Q: What does PET-OMat-S (machine-learned potential) give for Zn₂Li₂Ca₃P₄ (P3̄m1)?
A: The bulk modulus is 57 GPa.

Task: estimate the HSE06 result for PtV₃GeSi₃ (P4mm).
Answer: density of states within about 0.2 eV of the Fermi level 0.481 states/eV per atom

Task: estimate the PBEsol result for GaCa₃O (Pm3̄m).
Answer: bulk modulus 55 GPa

Task: estimate the PET-OMat-S (machine-learned potential) result for Al₄PtCuTa₄ (Amm2).
Answer: lowest optical phonon at the zone centre (negative if imaginary) 76.11 cm⁻¹

Task: estimate the r2SCAN result for Sc₂N (P6₃mc) ((112̄0) in-plane biaxial strain of +2.4%).
Answer: lattice constant a 3.276 Å, lattice constant c 10.95 Å, density 3.448 g/cm³, mean distance to the nearest neighbour 2.219 Å, shortest distance from N to its first shell of neighbours 2.207 Å and longest distance from N to its first shell of neighbours 2.293 Å

Q: What does r2SCAN give for Sr₃Ba₃S₂Se₄ (C2)?
A: The formation energy is -2.39 eV/atom.

Q: What does HSE06 give for SnTe₃ (P4/mmm) (remark: doubtful)?
A: The density of states within about 0.2 eV of the Fermi level is 0.373 states/eV per atom and the mean Fermi velocity is 10.41 10⁵ m/s.

Q: What does HSE06 give for ScYO₄ (Cm) ((010) in-plane biaxial strain of +1%)?
A: The calculated smallest direct gap is 5.548 eV.

Q: What does r2SCAN give for HfPtSi (Pnma)?
A: The lattice constant a is 6.558 Å, the lattice constant b is 3.885 Å, the lattice constant c is 7.516 Å, the density is 13.93 g/cm³, the mean distance to the nearest neighbour is 2.553 Å and the shortest distance from Pt to another atom is 2.463 Å.
When HfPtSi (Pnma) is measured, a = 6.549, b = 3.883, c = 7.506 Å (powder XRD, on the paper's own axes).

Q: What does HSE06 give for Ga4SnSb2S (I-42m)?
A: The calculated smallest direct gap is 0.681 eV.

Q: What does r2SCAN+rVV10 give for AuLiBa₂As₂ (P6̄m2) ((101̄0) in-plane biaxial strain of +2%)?
A: The density of states within about 0.2 eV of the Fermi level is 0.020 states/eV per atom, the energy relative to the unstrained cell is 6.493 meV/atom and the mean in-plane stress, positive in tension is 1.860 GPa.

Q: What does optB86b-vdW give for Ru₂CaGeAs (I4mm)?
A: The calculated band gap is 0.00 eV.

Task: estimate the Stillinger-Weber (force field) result for Zn₂Hg₄S₃Se₃ (P3m1) (remark: without LO-TO splitting).
Answer: highest zone-center phonon frequency 415 cm-1

Task: estimate the HSE06 result for InCu₂Zr (Fm3̄m).
Answer: volume 16.5 Å³/atom
When it is measured, the volume is 16.15 Å³/atom (diffraction).

Task: estimate the r2SCAN result for MoTiGe₂Si₂ (Amm2) (uniaxial strain ∥ [001]: +2%).
Answer: longest distance from Si to its first shell of neighbours 2.774 Å and mean transverse strain -0.444 %

Q: What does r2SCAN+rVV10+SOC give for VMoS₄ (P6̄m2)?
A: The calculated band gap is 0.00 eV.

Task: estimate the MACE-MPA-0 (machine-learned potential) result for SnNiLuLi (F4̄3m).
Answer: volume 16.8 Å³/atom

Task: estimate the r2SCAN+D3(BJ) result for ZrS₃ (P2₁/m) (uniaxial strain ∥ [100]: -2%).
Answer: lowest optical phonon at the zone centre (negative if imaginary) 82.12 cm⁻¹

Q: What does r2SCAN+rVV10 give for D03 Fe₃Ge (uniaxial strain ∥ [111]: +2.4%)?
A: The volume is 11.9 Å³/atom.
Experiment gives unstrained Fe3Ge (P63/mmc) a volume of 12.21 Å³/atom (diffraction).

Q: What does PBEsol give for ScAgTe₂ (P4̄m2)?
A: The calculated smallest direct gap is 1.638 eV.

Q: What does PBEsol give for MoRuTi₂C₄ (P2/m)?
A: The formation energy is -0.30 eV/atom.

Q: What does PBEsol give for GaMg₃N₃ (P4/mmm)?
A: The bulk modulus is 105 GPa.

Q: What does HSE06 give for TaNbCo6Al4 (I4/mmm) (-2.25% biaxial strain in the (001) plane) (remark: without LO-TO splitting)?
A: The highest zone-center phonon frequency is 446 cm-1.

Q: What does TASK give for AlB₂N₃ (Cmc2₁)?
A: The calculated smallest direct gap is 6.006 eV.